{"formula": "Fe6SnGe", "sg": "P4/mmm, no. 123", "xc": "MACE-MPA-0 (machine-learned potential)", "volume [Å³/atom]": 13.0}
{"formula": "Sc2CrNi9", "sg": "P4/mmm, no. 123", "xc": "PBEsol", "lattice constant a [Å]": 3.590, "lattice constant c [Å]": 10.82, "density [g/cm³]": 7.980, "mean distance to the nearest neighbour [Å]": 2.484, "shortest distance from Ni to its first shell of neighbours [Å]": 2.429, "longest distance from Ni to its first shell of neighbours [Å]": 2.648}
{"formula": "Ni2SiO4 spinel", "case": "P = 10 GPa", "xc": "mBJ", "largest spin moment on one atom [μB]": 1.769, "measured": "Ni2SiO4 (Pnma) at ambient pressure: ordered moment 2.03 μB (for Ni, 2 K, neutron powder diffraction)"}
{"formula": "In3N2As", "sg": "I4/mmm, no. 139", "xc": "r2SCAN", "formation energy [eV/atom]": 0.32}